DFT results

DFT-PBEsol gives triclinic chromium platinum fluoride (CrPtF6) (P-1) (ferromagnetically ordered) a largest atomic spin magnetic moment of 2.228 Bohr magnetons.
DFT (LDA) gives CsCrAs2S7 (C2) (remark: not the ground state) a largest atomic spin magnetic moment of 2.873 Bohr magnetons.
DFT (LDA) gives trigonal CsCrSO6 (P312) (↑↑↓) a largest atomic spin magnetic moment of 0.857 Bohr magnetons and a ΔE relative to the FM-initialised state of -8.042 meV per Cr atom.
hybrid DFT (HSE06) gives orthorhombic hafnium titanium vanadium oxide (Hf2TiVO8) (Immm) a largest atomic spin magnetic moment of 1.001 Bohr magnetons.
PBEsol+SOC gives monoclinic sodium cobalt oxide (Na4Co7O16) (P2_1) a largest atomic spin magnetic moment of 2.602 Bohr magnetons and a maximum absolute m_orb over all atomic sites of 0.108 Bohr magnetons.
DFT-PBEsol gives trigonal Co-Pt-Ni compound Co5Pt4Ni (P3m1) a largest atomic spin magnetic moment of 1.931 Bohr magnetons.
hybrid DFT (HSE06) predicts that MnGa2SbO8 (Cmmm) (at 10 GPa) has a largest atomic spin magnetic moment of 2.574 Bohr magnetons.
DFT-PBEsol gives monoclinic calcium lanthanum ruthenium oxide (Ca2LaRuO6) (C2/m) a largest atomic spin magnetic moment of 1.967 Bohr magnetons.
LAK gives a sheet of CrOCl a largest atomic spin magnetic moment of 2.911 Bohr magnetons.
DFT-PBEsol gives cubic rubidium manganese chloride (Rb2MnCl6) (Fm-3m) (parallel spin alignment) a largest atomic spin magnetic moment of 2.841 Bohr magnetons.
PBEsol+SOC gives A-type neodymium oxide a largest atomic spin magnetic moment of 2.787 Bohr magnetons and a maximum absolute m_orb over all atomic sites of 1.877 Bohr magnetons. Measurements on it find an ordered moment of 1.87 μB (for Nd, give or take 0.1, at 0.28 K, by neutron diffraction, on a polycrystal).
DFT-PBEsol gives tetragonal Pu-Sn compound Pu3Sn (P4mm) (under biaxial strain of +1.5% in the (100) plane, other dimensions fixed) (remark: doubtful: the result may have an error that comes from the set-up or the analysis) a largest atomic spin magnetic moment of 5.083 Bohr magnetons.
hybrid DFT (HSE06) gives Mn2PbAl (P4/mmm) (remark: doubtful: the cells may differ in a second way, such as a distortion that only some of them made, so their differences needn't come from the stated change) a largest atomic spin magnetic moment of 4.006 Bohr magnetons.
DFT-PBEsol predicts that TaMnIr2 (P4/mmm) (spins 120° spiral) has a largest atomic spin magnetic moment of 1.838 Bohr magnetons.
hybrid DFT (HSE06) gives cubic manganese mercury selenide (MnHg3Se4) (P-43m) (spins antiparallel between neighbouring (001) planes) a largest atomic spin magnetic moment of 4.417 Bohr magnetons.
DFT (r2SCAN) gives Ti3Se4 (C2/m) (remark: doubtful) a largest atomic spin magnetic moment of 0.585 Bohr magnetons.
DFT-PBEsol predicts that rhombohedral potassium hexafluoroosmate(V) (R-3) has a largest atomic spin magnetic moment of 2.074 Bohr magnetons and a median optical transition energy of 9.514 eV.
rev-vdW-DF2 gives MnPt3O8 (R-3m) a largest atomic spin magnetic moment of 2.810 Bohr magnetons and a median optical transition energy of 4.104 eV.
DFT (r2SCAN) predicts that orthorhombic nickel gallium fluoride (NiGaF5) (Immm) has a largest atomic spin magnetic moment of 1.800 Bohr magnetons.
DFT-PBEsol predicts that rhombohedral MnPb3S2Te2 (R-3m) has a largest atomic spin magnetic moment of 4.324 Bohr magnetons.
mBEEF predicts that SrBiFeNbO6 (R3) (-1.5% biaxial strain in the (0001) plane) has a largest atomic spin magnetic moment of 3.640 Bohr magnetons, a total energy per atom referenced to zero strain of 5.165 meV per atom and a mean biaxial stress (tension positive) of -3.699 GPa.
r2SCAN+rVV10+SOC predicts that triclinic C5H10N2NiO8 (P-1) (under an applied pressure of 4 GPa) has a largest atomic spin magnetic moment of 1.684 Bohr magnetons and a maximum absolute m_orb over all atomic sites of 0.078 Bohr magnetons.
DFT-PBEsol predicts that orthorhombic LaCo2SiN (Cmcm) (in the unit cell of LaMn2SiN) (remark: doubtful: two programs disagree under PBEsol) has a largest atomic spin magnetic moment of 0.379 Bohr magnetons.
hybrid DFT (HSE06) gives ferberite (FeWO4) (P2/c) a largest atomic spin magnetic moment of 3.671 Bohr magnetons. Experiment gives it an ordered moment of 4.75 μB (for Fe, at 30 K, by neutron diffraction, on a powder).